First-principles data

AgLiZnS2 (I-4m2) by PET-OMat-S (machine-learned potential) => formation energy -0.50 eV/atom
TcO2 (I41/amd) by DFT (PBE) => formation energy -1.16 eV/atom; vs experiment: TcO2 (P21/c): formation enthalpy = -431 kJ/mol, or -1.49 eV/atom
InGa4AlP6 (Cm) by PET-OMat-S (machine-learned potential) => formation energy -0.41 eV/atom
PdPt3 (Fm-3m) by PET-OMat-S (machine-learned potential) => formation energy 0.05 eV/atom
CuHgO2 (P3m1) by DFT (LDA) => formation energy -0.44 eV/atom
SnBiSbTe4 (I-4m2) by PET-OMAD-S+D3(BJ) (machine-learned potential) => formation energy -0.07 eV/atom
LiCuFBr (R3m) by PET-MAD-S 1.6 (machine-learned potential) => formation energy -1.56 eV/atom
CaZrIn3Sn3 (P4mm) by SevenNet-0 (machine-learned potential) => formation energy -0.30 eV/atom
Ga2AlP3 (P63mc) by DFT (PBE) => formation energy -0.48 eV/atom
MgZn2O3 (P63mc) by DFT (PBE) => formation energy -1.85 eV/atom
Fe3Pt2Ni7 (Pmmm) by MACE-MPA-0 (machine-learned potential) => formation energy -0.14 eV/atom
LaFeO3 (P3m1) by DFT (PBE) => formation energy -2.09 eV/atom; vs experiment: LaFeO3 (Pnma): formation enthalpy = -1374 kJ/mol (298 K)